Crystal & Symmetry & System & Method & Remark & Result & measured \\
\hline
Ba1 Ni2 Si2 Y1 & P4mm & - & DFT-r2SCAN & doubtful: it relaxed to a cell whose proportions differ from the given one's by over 8% & bulk modulus 32 GPa & - \\
BaSr3Mg2P4 & Cm & - & DFT-r2SCAN & - & density 3.408 g/cm³; mean distance to the nearest neighbour 2.793 Å; lattice constant a 16.30 Å; lattice constant b 4.352 Å; lattice constant c 7.870 Å; β of the conventional cell 90.83 ° & - \\
Hg2 S1 Se1 & C2/m & - & DFT-HSE06 & - & volume 26.0 Å³/atom & - \\
RhPt5 & C2/m & - & DFT-HSE06 & - & lowest optical phonon at the zone centre (negative if imaginary) 80.54 cm⁻¹ & - \\
SrZn2GaSi & I4mm & - & PBEsol+D3(BJ)+U & - & volume 18.2 Å³/atom & - \\
ScGaCO & P63mc & - & DFT-r2SCAN & - & calculated smallest direct gap 2.634 eV & - \\
Au2 Cs2 Hf1 S1 Se3 & P1 & - & DFT-PBEsol & - & bulk modulus 29 GPa & - \\
PdTe2 & Pnnm & on the lattice of NiTe2 & DFT-r2SCAN & - & mean distance to the nearest neighbour 2.636 Å; mean distance from the Pd site to its 6 nearest neighbours 2.648 Å & - \\
Au2 Ba5 O8 & I4/mmm & - & DFT-r2SCAN & - & electron effective mass 0.57 m_e & - \\
Ag1 Cu1 S4 Sr2 & C2/m & - & DFT-r2SCAN & - & lattice constant a 8.149 Å; lattice constant b 11.14 Å; lattice constant c 4.228 Å; density 4.111 g/cm³; mean distance to the nearest neighbour 2.471 Å; β of the conventional cell 90.92 ° & - \\
As1 Co1 O4 & C2/m & at a pressure of 2 GPa & HSE06+D3(BJ) & - & calculated band gap 4.27 eV & - \\
B4 Nb3 W1 & Cm & - & MS-PBEl & - & formation energy -0.70 eV/atom & - \\
Al3 Pt1 Ti2 & P3m1 & - & DFT (LDA) & doubtful: it includes the strain energy of another functional's geometry & formation energy -0.33 eV/atom & - \\
Au2 Si5 Sr2 Zn1 & Amm2 & uniaxial strain ∥ [100]: -1% & MACE-MPA-0 (machine-learned potential) & without LO-TO splitting & highest zone-center phonon 325 cm-1 & - \\
Pt3 Ti5 & Im-3m & - & DFT (LDA) & - & formation energy -0.75 eV/atom & - \\
CuAlBr4 & I-4 & - & DFT-PBEsol & - & calculated smallest direct gap 2.437 eV & CuAlBr4 (P-42c): optical gap = 4.39 eV (powder, diffuse reflectance onset) \\
Mo1 Pt5 & P-62m & - & DFT-HSE06 & - & density of states within about 0.2 eV of the Fermi level 0.872 states/eV per atom & - \\
Mg3 O4 Zn1 & Pmmm & - & DD-r2SCANH & - & calculated band gap 6.39 eV & - \\
Ni3 Pt1 S6 & R3 & - & DFT-PBEsol & - & lowest optical phonon at the zone centre (negative if imaginary) 131.9 cm⁻¹ & - \\
Au3 Hf2 Rh1 & P4mm & uniaxial strain ∥ [110]: +0.5% & TM & - & density of states within about 0.2 eV of the Fermi level 0.460 states/eV per atom; energy relative to the unstrained cell 0.340 meV/atom; uniaxial stress, positive in tension 1.409 GPa & - \\
Al3 In4 N2 Sb5 & R3m & - & DFT (LDA) & - & density of states within about 0.4 eV of the Fermi level 0.225 states/eV per atom & - \\
W2SiGe & Cmmm & - & rSCAN & - & volume 14.9 Å³/atom & - \\
Cu2 Ni3 Pt1 & C2/m & - & DFT-HSE06 & - & density of states within about 0.4 eV of the Fermi level 0.289 states/eV per atom; spin polarisation near the Fermi level -14.60 %; largest spin moment on one atom 0.995 μB & - \\
Ge2 O6 Sn1 & P-31m & - & TASK & - & electron effective mass 0.26 m_e & - \\
Al3 As2 Ga2 Sb3 & Imm2 & - & PET-OMat-S (machine-learned potential) & - & lowest optical phonon at the zone centre (negative if imaginary) 52.52 cm⁻¹ & - \\
Hf3TaN & Pm-3m & - & WC & - & formation energy -0.73 eV/atom & - \\
Hf1 V4 & C2/m & - & rev-vdW-DF2 & - & volume 15.0 Å³/atom & - \\
Mo2 Ru4 Si5 Ti1 & I4/mmm & - & DFT-HSE06 & - & formation energy -0.66 eV/atom & - \\
Ba1 In2 Te4 & P4/nbm & - & r2SCAN+D3(BJ)-ATM & - & formation energy -0.97 eV/atom & - \\
Al3 As2 P1 & Imm2 & - & DFT-PBEsol & - & formation energy -0.48 eV/atom & - \\
Al2 S2 Se1 & I4_1md & - & DFT (LDA) & - & electron effective mass 0.36 m_e & - \\
HfThBr8 & I-4m2 & on the lattice of HfThCl8 & DFT-HSE06 & without LO-TO splitting & highest zone-center phonon 276 cm-1 & - \\